MgAl₃ [#139], lattice parameters set to VAl₃ values by DFT-PBEsol (remark: without LO-TO splitting) => top zone-centre optical mode 409 1/cm
Tl2SnHg2Te4 [C2/m] by DFT-r2SCAN => mh* (harmonic average over directions) 0.334 m₀
In₄GaN₅ [#166], lattice parameters set to Sc₄GaN₅ values by CAM-B3LYP => calculated Eg (direct) 5.123 eV; vs experiment: Ga0.2In0.8N (alloy, P63mc): band gap = 0.98 eV (film, 10 K, photoluminescence)
GdCo₂Si₂ [#139] by DFT-r2SCAN => net spin moment 0.00 μB per atom
Li₂HgSnSeTe₃ [#8] by DFT-HSE06 => wavenumber of the lowest-lying optical phonon at the Brillouin zone centre (negative if imaginary) 34.17 1/cm
Na₂HgBr₂Cl₂ [#65] by DFT (LDA) => average volume per atom 24.9 Å^3/atom
Mg₃Y₂Sc [#123] by PET-OMAD-S (machine-learned potential) => wavenumber of the lowest-lying optical phonon at the Brillouin zone centre (negative if imaginary) 88.27 1/cm
CaHN [#107] by r2SCAN+D3(BJ) => static k value 13.2
ZrMoZn₄ [#216], (111) biaxial strain, ε = +0.5% by DFT-PBEsol => near-Fermi-level density of states (DOS, window half-width ≈ 0.2 eV) 0.447 states/eV per atom, elastic strain energy 0.683 meV atom⁻¹, mean biaxial stress (tension positive) 1.444 GPa
Ni4TeS3 [Pm], +1.5% uniaxial strain along [100], other dimensions held by DFT (LDA) => near-Fermi-level density of states (DOS, window half-width ≈ 0.2 eV) 0.740 states/eV per atom
SrRuSn₃ [#107] by DFT-PBEsol (remark: doubtful: the cell is unstable against strain in DFT) => elastic tensor component C11 54.23 GPa, elastic tensor component C12 95.68 GPa, elastic tensor component C13 60.98 GPa, elastic tensor component C33 104.1 GPa, elastic tensor component C44 18.28 GPa
antiperovskite Gd₃AlC by DFT-r2SCAN => average volume per atom 24.1 Å^3/atom
Ti₄NiPd [#123] by HSE03 => calculated bandgap energy 0.00 eV
La₄O [#221], (110) biaxial strain, ε = -1.6% by DFT-r2SCAN => average volume per atom 27.5 Å^3/atom
CaAgSCl [#166], lattice parameters set to CaAgSeCl values by rVV10 (remark: without LO-TO splitting) => top zone-centre optical mode 266 1/cm
Mg₂HgZn₂Se₅ [#160], under uniaxial strain of +3% in the [11-20] direction by DFT-HSE06 => unit-cell parameter a 4.154 Å, length of lattice vector c 50.95 Å, crystallographic density Dx 4.966 g/cm³, nearest-neighbor distance averaged over all atoms 2.530 Å, min. Se–1NN distance 2.469 Å, maximum first-shell bond length around selenium 2.649 Å
Au4CuIn [P3m1] by SevenNet-0 (machine-learned potential) => average volume per atom 18.0 Å^3/atom
TiAs₂O₆H₂ [#147] by HSE06+D3(BJ) => formation energy -1.47 eV per atom
GaAl2As3 [I-4m2], +2.4% biaxial strain in the (110) plane by PET-OMAD-S (machine-learned potential) => elastic strain energy 7.592 meV atom⁻¹, mean biaxial stress (tension positive) 2.184 GPa
Mg₂TaAlB₈ [#191] by r2SCAN+SOC => average volume per atom 9.1 Å^3/atom
TaAu₂ [#139] by DFT-PBEsol => average volume per atom 17.0 Å^3/atom
InGa2Al3Sb6 [P3m1], -1% biaxial strain in the (11-20) plane by PET-MAD-S 1.6+D3(BJ) (machine-learned potential) (remark: without LO-TO splitting) => top zone-centre optical mode 332 1/cm
CsAcSSe [#160] by DFT-r2SCAN => static k value 10.9
NaGaH4 [F-43m] by r2SCAN+D4 (remark: doubtful) => conduction-band effective mass 0.48 m₀
Re₃Si₄ [#139] by DFT-r2SCAN => near-Fermi-level density of states (DOS, window half-width ≈ 0.2 eV) 0.362 states/eV per atom
La2CSe [P63/mmc] by DFT-PBEsol => wavenumber of the lowest-lying optical phonon at the Brillouin zone centre (negative if imaginary) -130.9 1/cm
CaMgGe [P63/mmc] by DFT-HSE06 => near-Fermi-level density of states (DOS, window half-width ≈ 0.2 eV) 0.081 states/eV per atom, GH 35.60 GPa, Hill Young's modulus EH 83.90 GPa, elastic tensor component C11 116.1 GPa, elastic tensor component C12 37.09 GPa, elastic tensor component C13 23.10 GPa
Ra2ZnSO6 [Fm-3m] by DFT (LDA) => calculated bandgap energy 0.00 eV
Pb₄Zn₂S₃Se₃ [#12] by DFT-HSE06 => crystallographic density Dx 6.709 g/cm³, nearest-neighbor distance averaged over all atoms 2.601 Å, unit-cell parameter a 17.86 Å, b lattice parameter 4.168 Å, length of lattice vector c 9.219 Å, interaxial angle β in the conventional cell 111.2 degrees
Sn2ZnSSe2 [P3m1] by DFT-HSE06 => calculated bandgap energy 0.64 eV
LaAgZn₂ [#160] by DFT-r2SCAN => average volume per atom 21.9 Å^3/atom
PtAg2Cu3 [P-6m2] by DFT-PBEsol (remark: without LO-TO splitting) => top zone-centre optical mode 225 1/cm